Relaxed structures from a DFT study of InN (P63mc) with Ge on 6.25% of the In sites (2.0×10²¹ cm⁻³); periodic array of neutral dopants, at the undoped r2SCAN lattice

They can include metastable forms, forms that only their symmetry keeps from distorting, and reference structures, such as a clean host or a free molecule. Many lattices were held, and may come from another functional.

A doped cell (GeIn15N16), relaxed in r2SCAN on the undoped crystal's lattice:
{"group": "P3m1", "cell": {"a": 7.095, "c": 11.444}, "sites": [["Ge", "1b", "1/3", "2/3", 0.4993], ["In", "1a", 0, 0, 0.248], ["In", "1a", 0, 0, 0.7529], ["In", "1b", "1/3", "2/3", 0.0022], ["In", "3d", 0.0009, 0.5004, 0.2547], ["In", "3d", 0.0046, 0.5023, 0.7485], ["In", "3d", 0.3294, 0.1647, 0.5002], ["In", "3d", 0.3355, 0.1677, 0.0007], ["N", "1a", 0, 0, 0.0583], ["N", "1a", 0, 0, 0.5632], ["N", "1b", "1/3", "2/3", 0.3316], ["N", "1b", "1/3", "2/3", 0.8131], ["N", "3d", 0.0012, 0.5006, 0.0649], ["N", "3d", 0.0328, 0.5164, 0.5537], ["N", "3d", 0.332, 0.166, 0.3121], ["N", "3d", 0.3366, 0.1683, 0.8085]]}
